Calculated properties

formula; symmetry; case; method; remark; calculated minimum vertical band gap [eV]; experiment
MgO; F-43m; -; GW (G0W0@LDA); -; 6.198; MgO (Fm-3m): band gap = 7.7 eV (direct, optical)
ordered Ba0.5Sr0.5HfO3; P4/mmm; ε_[010] = +1%, uniaxial; HSE06; -; 5.396; -
Li2BiNbO6; R-3; -; HSE06; -; 2.779; -
InGa2P3; P3m1; -; B3LYP; -; 2.125; -
LiMgF3; Pm-3m; -; HSE06@PBE; -; 8.520; -
SnGeS2Se2; -; sheet; PBE; -; 0.478; -
KAlO2; Fd-3m; on the lattice of RbAlO2; HSE06@PBE; -; 4.434; -
RbO4I; F-43m; -; PBE0; -; 4.689; -
HgPNI2; Amm2; pressurized to 2 GPa; HSE06@PBE; -; 1.820; -
Pb7S6Se; C2/m; ε_[001] = +1%, uniaxial; PBEsol; doubtful: the gap is so narrow that the bands may be crossed or inverted; 0.197; -
ordered ScGa0.5Al0.5O3; P-6m2; ε_[0001] = +1.6%, uniaxial; GW (G0W0@PBEsol); -; 5.212; -
ordered In0.5Ga0.5AlO3; R3; +1.6% (0001) biaxial strain; HSE06@PBE; -; 4.455; -
wurtzite CdS; P63mc; -; GW (G0W0@PBE); -; 2.039; band gap = 2.42 eV (wurtzite, at Γ)
orthorhombic BaTiO3; -; +2.4% (100) biaxial strain, out-of-plane dimension fixed; revPBE; -; 3.281; unstrained BaTiO3 (P4mm): smallest direct gap = 3.05 eV (298 K, optical absorption)
BiSbS3; -; sheet, -0.75% uniaxial strain in its plane, at right angles to a shortest lattice vector; HSE06@PBE; -; 1.683; -
BiTaO4; Cmmm; -; PBE0@PBE; -; 3.756; BiTaO4 (P-1): band gap = 2.77 eV (powder, UV-visible diffuse reflectance)
YScAl2N4; Pmm2; -; LAK; -; 1.609; -
In2Si2O7; C2/m; on the lattice of Y2Si2O7; r2SCAN; -; 2.771; -
Mg3CdHg2Te6; Pm; -; HSE06@PBE; -; 1.101; -
WSTe; R3m; -; r2SCAN+rVV10; doubtful: the gap is so narrow that the bands may be crossed or inverted; 0.053; -
ordered In0.5Al0.5P0.5As0.5; P3m1; +0.5% (0001) biaxial strain; GW (G0W0@PBE); -; 1.914; -
SiO2; Pna21; [001] axis strained by +3%, remaining dimensions unchanged; HSE06@PBE; -; 7.297; unstrained SiO2 (P42/mnm): optical gap = 8.75 eV (single crystal, 290 K, optical absorption threshold)
AgLiClBr; P3m1; +2% (10-10) biaxial strain; HSE06@PBE; -; 3.336; -
Pb2SnTi3O9; P4/mmm; -; PW91; -; 1.295; -
SnSb2Te4; -; 2D sheet; GLLB-SC; -; 1.102; -
Sn2Ge5Si5; P3m1; -; PBE0; doubtful: the step to a band edge, which was taken from another method's bands, may not hold here; 0.732; -
LiBSiO4; I-4; -; HSE06@PBE; -; 8.784; -
rutile TiO2; -; under +0.75% shear between [100] and [001]; B3LYP; -; 3.656; unstrained TiO2 (rutile, P42/mnm): smallest direct gap = 3.2 eV
RbOH; P21/m; -0.75% (010) biaxial strain; r2SCAN; -; 4.036; -
ZrS2; P-3m1; -; HSE06; -; 2.287; -
Ca2SbTaO6; I4/m; -; HSE06@PBE; -; 2.517; -
Y2GaN3; Cm; -; PBE0@PBE; -; 3.474; -